Experiment gives BaTiO3 (Pm-3m) a band gap of 3.41 eV (thermal gap from high-temperature equilibrium conductivity (above 600 C), conductivity minimum vs PO2). When cubic BaTiO3 (Pm-3m) (started as Pm-3m) is calculated with GW (G0W0 from PBE), the calculated band gap is 3.1 eV.
When scandium barium niobium oxide (ScBa2NbO6) (P4/mmm) is calculated with GGA-PBE, the calculated band gap is 0.6 eV.
In the lab, ZnO (phase not stated) shows a band gap of 3.37 eV (intrinsic ZnO). When zinc oxide (ZnO) (P4_2/mnm) is calculated with HSE06@PBE, the calculated band gap is 2.5 eV.
When MgCsCl3 (P63/mmc) is measured, the band gap is 8.5 eV. When hexagonal perovskite MgCsCl3 is calculated with PBE0@PBE, the calculated band gap is 7.2 eV.